Calculated properties

At the PET-OMat-S+D3(BJ) (machine-learned potential) level, marcasite-type RuSb₂ (+1% biaxial strain parallel to (001)) shows a strain energy per atom of 4.329 meV/atom and a ⟨σ∥⟩ (tension positive) of 3.203 GPa.

When MgF2 (P42/mnm) is measured, the volume is 10.73 Å³/atom (diffraction). At the TPSS level, rutile MgF₂ (starting from orthorhombic Pnnm) shows a mean atomic volume of 11.1 Å³ per atom.

At the GGA-PBEsol level, alpha-NiS (No. 194) (+2% strain applied along the [11̄00] axis) shows a lowest zone-centre optic mode frequency (negative when imaginary) of 72.48 cm-1.

At the rev-vdW-DF2 level, TaNbW2Se8 (Pmm2) shows a calculated Eg of 0.00 eV.